DFT results

CaCdO2 [Pmmm] was studied in DFT-HSE06, where its calculated E_gap equals 2.58 eV. When Cd0.5Ca0.5O (alloy, Fm-3m) is measured, the optical gap is 2.83 eV. Within r²SCAN+U, AgVF6 [No. 148] (element: Li) is found to have an average Li intercalation voltage of 4.36 V and a Li insertion capacity of 96 mAh/g. Within DFT-HSE06, KCaN [No. 129] is found to have a calculated E_gap of 1.61 eV. NaLaOsH6 [No. 216] was studied in DFT-r2SCAN, where its ΔEf equals -0.59 eV/atom.